{"compound": "LaAgW2O8", "space_group": "I-4", "method": "r2SCAN", "computed lowest direct band-gap energy E_dir [eV]": 3.272}
{"compound": "α-Ti", "space_group": "P63/mmc", "system": "+6.75% shear strain between [0001] and [11-20]", "method": "r2SCAN", "average Fermi velocity [10⁵ m/s]": 2.943, "strain energy E_s [meV atom⁻¹]": 12.73, "τ [GPa]": 3.342}
{"compound": "rhombohedral Mg2O6PbZr", "space_group": "R3", "method": "RS-DDH", "computed lowest direct band-gap energy E_dir [eV]": 4.204}
{"compound": "C16H4Cl4N4", "space_group": "P-1", "system": "at 0.5 GPa", "method": "r2SCAN", "computed electronic band gap [eV]": 1.76}
{"compound": "orthorhombic C2Cu2Sn", "space_group": "Imm2", "method": "LDA", "near-Fermi-level density of states (DOS, window half-width ≈ 0.2 eV) [states/eV per atom]": 0.337}
{"compound": "orthorhombic Ag5Pd5Sn2", "space_group": "Pmmm", "system": "ordered Pmmm structure with 33% unlike-atom pairs", "method": "r2SCAN", "near-Fermi-level density of states (DOS, window half-width ≈ 0.4 eV) [states/eV per atom]": 0.327, "energy relative to the Pmmm ordering with 67% unlike pairs [meV atom⁻¹]": 19.97}
{"compound": "trigonal ordered In0.125Ga0.875Se0.625S0.375", "space_group": "P3m1", "system": "-3% equibiaxial strain in (0001)", "method": "HSE06+D3", "lattice constant a [Å]": 3.617, "c lattice constant [Å]": 33.03, "density ρ [g/cm^3]": 4.854, "mean nearest-neighbour (NN) spacing [Å]": 2.403, "smallest first-neighbour distance of gallium [Å]": 2.339, "longest Ga–neighbour distance in the first coordination sphere [Å]": 2.616}
{"compound": "hexagonal B2DyFe3", "space_group": "P6/mmm", "method": "PBEsol", "volume per atom [Å³/atom]": 10.6}
{"compound": "tetragonal CaFeGe2Ir", "space_group": "I-4m2", "method": "PBEsol", "net spin moment [Bohr magnetons per atom]": 0.16}
{"compound": "cubic OPbSc3", "space_group": "Pm-3m", "method": "SevenNet-l3i5 (machine-learned potential)", "formation energy from the elements [eV per atom]": -1.63}
{"compound": "hexagonal FeP2Ta6", "space_group": "P-62m", "method": "HSE06", "K_0 [GPa]": 242}
{"compound": "orthorhombic Co2HfMoSi4", "space_group": "Pmmm", "method": "HSE06", "θ_D from the mean sound velocity [K]": 311.9}
{"compound": "Pb2GeI6", "space_group": "R-3m", "method": "rVV10", "formation energy from the elements [eV per atom]": -0.89}
{"compound": "monoclinic Cu6Sn5", "method": "PET-OMat-S (machine-learned potential)", "formation energy from the elements [eV per atom]": -0.04, "experimental value": "formation enthalpy = -77.4 kJ/mol (η', 298 K)"}
{"compound": "cubic MoNb", "space_group": "Pm-3m", "method": "PBEsol+SOC", "remark": "doubtful: it includes the strain energy of another functional's geometry", "formation energy from the elements [eV per atom]": -0.13}
{"compound": "VBr3", "system": "sheet", "method": "r2SCAN", "mean nearest-neighbour (NN) spacing [Å]": 2.535, "height difference Δz between the highest and lowest atoms [Å]": 2.918, "lattice constant a [Å]": 6.558, "average distance from the Br site to its 2 nearest neighbors [Å]": 2.535}
{"compound": "tetragonal CoGaRhTi", "space_group": "I-4m2", "method": "LDA", "net spin moment [Bohr magnetons per atom]": 0.00}
{"compound": "orthorhombic Cr3Mn2Mo2Ru", "space_group": "Pmmm", "system": "P = 9 GPa", "method": "BEEF-vdW", "remark": "doubtful", "computed electronic band gap [eV]": 0.00}
{"compound": "orthorhombic germanium antimonide (GeSb)", "space_group": "Pmna", "method": "r2SCAN", "density ρ [g/cm^3]": 6.661, "mean nearest-neighbour (NN) spacing [Å]": 2.833, "lattice constant a [Å]": 5.589, "b-axis length [Å]": 21.95, "c lattice constant [Å]": 3.161, "average distance from the Ge site to its 6 nearest neighbors [Å]": 2.828}
{"compound": "Cu4CdHgI8", "space_group": "Amm2", "method": "PET-OMat-S (machine-learned potential)", "remark": "without LO-TO splitting", "highest-frequency Γ mode without LO–TO splitting [cm^-1]": 138}
{"compound": "TiMnTe4", "space_group": "P-3m1", "method": "HSE06", "computed electronic band gap [eV]": 0.00}
{"compound": "orthorhombic Cu4Ge4Y3", "space_group": "Immm", "method": "PET-OMat-S (machine-learned potential)", "formation energy from the elements [eV per atom]": -0.64}
{"compound": "Ti9O17", "space_group": "P-1", "system": "-2% biaxial strain in the (010) plane", "method": "GFN1-xTB (tight binding)", "volume per atom [Å³/atom]": 9.1, "experimental value": "unstrained Ti9O17 (P-1): volume = 10.45 Å³/atom (diffraction)"}
{"compound": "monoclinic bismuth diselenide (BiSe2)", "space_group": "C2/m", "system": "-0.75% equibiaxial strain in (001)", "method": "r²SCAN+D3(BJ)", "volume per atom [Å³/atom]": 27.6}